Compound & Symmetry & System & Functional & Remark & Volume [Å³/atom] & measured \\
\hline
Ag$_{2}$SnS$_{2}$Te & Cmc2$_{1}$, no. 36 & - & r2SCANh & - & 27 & - \\
Ag$_{2}$SiTeO$_{6}$ & R3, no. 146 & - & vdW-DF3-opt1 & - & 12 & - \\
Hf$_{2}$GeN & P6$_{3}$/mmc, no. 194 & +1.2% biaxial strain parallel to (0001) & SevenNet-l3i5 (machine-learned potential) & - & 15 & - \\
Sn$_{3}$S$_{4}$Se$_{2}$ & C2/m, no. 12 & - & HSE06+D3(BJ) & - & 23 & - \\
NbV3Ni8 & Immm & +0.5% biaxial strain in the (001) plane & GGA-PBEsol & - & 12 & - \\
Pt$_{5}$Au & P4/mmm, no. 123 & - & r²SCAN & - & 16 & - \\
Fe$_{8}$In & I4/mmm, no. 139 & - & PET-OMat-S (machine-learned potential) & - & 13 & - \\
CuAuIn$_{4}$ & P4/mmm, no. 123 & - & PET-OMat-S (machine-learned potential) & - & 23 & - \\
Bi$_{2}$VSbO$_{8}$ & I$\bar{4}$, no. 82 & 5 GPa & r²SCAN & - & 13 & - \\
BaCo$_{2}$Sb$_{2}$ & I4/mmm, no. 139 & - & GGA-PBEsol & - & 22 & - \\
Zr4PdHg & P4/mmm & - & PET-OMat-S (machine-learned potential) & - & 21 & - \\
BaVO$_{2}$ & R$\bar{3}$m, no. 166 & - & DFT-LDA & not the ground state; doubtful & 13 & - \\
InN & F-43m & at 7.5 GPa & PET-OMat-S (machine-learned potential) & - & 15 & InN (P63mc) at ambient pressure: volume 15.39 Å³/atom (diffraction) \\
SrPtSi$_{3}$ & I4mm, no. 107 & - & rev-vdW-DF2 & - & 19 & - \\
GePb$_{10}$C & P3m1, no. 156 & - & r²SCAN & - & 36 & - \\
RuRhPt$_{4}$Al$_{6}$ & I4/mmm, no. 139 & - & DFT-LDA & - & 14 & - \\
Fe$_{2}$RuCo$_{3}$Ga$_{6}$ & C2/m, no. 12 & - & r²SCAN & doubtful & 12 & - \\
CdRu$_{2}$Al$_{3}$ & P4/mmm, no. 123 & - & PET-OMAD-S (machine-learned potential) & - & 15 & - \\
PdAu7 & Fm-3m & - & MACE-MPA-0 (machine-learned potential) & - & 18 & - \\
Pb$_{2}$SeS$_{3}$ & Fmm2, no. 42 & - & BEEF-vdW & - & 26 & - \\
In$_{4}$AsP$_{3}$ & Pm$\bar{3}$m, no. 221 & - & r2SCAN+D4 & - & 21 & - \\
VSn$_{2}$S$_{2}$Se$_{4}$ & P3m1, no. 156 & - & rVV10 & - & 24 & - \\
Zn2CdGe3As6 & C2 & - & HSEsol & - & 23 & - \\
La$_{2}$Al$_{3}$Ge & Pmm2, no. 25 & - & r2SCAN+D3(BJ) & - & 24 & - \\
Cd$_{5}$OTe$_{4}$ & I$\bar{4}$m2, no. 119 & - & SevenNet-l3i5 (machine-learned potential) & - & 31 & - \\
Pt$_{3}$Pd$_{3}$Ag$_{3}$In$_{2}$Ga & Cmm2, no. 35 & - & MS-B86bl & - & 16 & - \\
BaAl$_{2}$SiSe$_{6}$ & P1, no. 1 & - & GGA-PBEsol & - & 26 & - \\
YSc$_{2}$GaN$_{4}$ & Pmm2, no. 25 & - & r2SCAN+rVV10 & - & 14 & - \\
Ta2NbSi & Ama2 & -1% biaxial strain in the (010) plane & HSE & - & 16 & - \\
Mg$_{6}$Tl$_{2}$N & Fm$\bar{3}$m, no. 225 & - & HSE & - & 19 & - \\
NaNO$_{2}$ (sodium nitrite) & C2, no. 5 & - & GGA-PBEsol & - & 13 & NaNO2 (Imm2): volume 13.00 Å³/atom (30 K, diffraction) \\
ZrVCu & Imma, no. 74 & - & GGA-PBEsol & - & 15 & - \\